DFT results

DFT (PBEsol) run on monoclinic Au2GaSe3 (space group Cc, #9) finished: average nearest-neighbor distance = 2.465 Å, lattice constant a = 7.057 Å, b lattice parameter = 12.41 Å, c-axis length = 7.044 Å, conventional unit-cell parameter β = 108.8 deg, mean Se-site bond distance (CN = 4) = 2.515 Å
r2SCAN meta-GGA run on trigonal Ni2CuIn2 (space group P-3m1, #164), (0001) in-plane biaxial strain of +3%, no out-of-plane cell relaxation finished: average nearest-neighbor distance = 2.550 Å, minimum distance from Cu to its nearest neighbors = 2.582 Å, maximum distance from Cu to its first-shell neighbors = 2.582 Å
r2SCAN+D3(BJ)-ATM run on triclinic C4H20Cl6Ir2O6 (space group P-1, #2), (001) in-plane biaxial strain of +1.6%, no out-of-plane cell relaxation (remark: doubtful) finished: hole effective mass (harmonic mean over directions) = 8.138 m_e
rev-vdW-DF2 run on monoclinic BiAs2ScSe2Te4 (space group Pm, #6) finished: electron effective mass = 0.18 m_e
DFT (PBEsol) run on cubic Mn6FeAlO2 (space group Fm-3m, #225) finished: computed bandgap = 0.00 eV
HSE06 hybrid DFT run on orthorhombic Sr2Cu2CdGe3 (space group Amm2, #38) (remark: doubtful: it includes the strain energy of another functional's geometry) finished: formation energy per atom = -0.31 eV atom⁻¹
r2SCAN meta-GGA run on rhombohedral MgZn6S6Se (space group R3m, #160), under 1.5 GPa finished: computed bandgap = 2.28 eV
DFT (PBEsol) run on monoclinic Zn4TeSSe2 (space group Cm, #8), -2.4% uniaxial strain parallel to [010] finished: mean atomic volume = 22.6 Å³/atom
MACE-MPA-0 (machine-learned potential) run on tetragonal TaAsSe (space group P4/nmm, #129) finished: mean atomic volume = 18.1 Å³/atom
HSE06+D3 run on monoclinic CCl3F3Ge (space group C2/m, #12), same cell size and shape as CCl3F3Si finished: average nearest-neighbor distance = 1.711 Å, mean Ge-site bond distance (CN = 4) = 2.081 Å
rev-vdW-DF2 run on W2SeTe3 (space group Pm) finished: mean atomic volume = 25.4 Å³/atom
AM05 run on orthorhombic TaTi2C (space group Cmmm, #65) finished: mean atomic volume = 14.0 Å³/atom
MS-PBEl run on tetragonal HfPd (space group P4/nmm, #129) finished: formation energy per atom = -0.66 eV atom⁻¹ [measured: HfPd (Cmcm): formation enthalpy = -134.8 kJ/mol (high-temperature mixing calorimetry at 1400 K)]
DFT-LDA run on rhombohedral In3Al2N4Sb (space group R3m, #160), under 4.5 GPa finished: mean atomic volume = 15.6 Å³/atom
r2SCAN meta-GGA run on tetragonal YTi2S4I (space group P4/mmm, #123), under biaxial strain of -1% in the (001) plane finished: DOS within ~0.2 eV of E_F = 0.597 states/eV per atom, strain energy = 3.498 meV atom⁻¹, mean biaxial stress (tension positive) = -2.087 GPa
HSE06 hybrid DFT run on Cr2CuN (space group Pmmn) (remark: doubtful: it includes the strain energy of another functional's geometry) finished: formation energy per atom = 0.51 eV atom⁻¹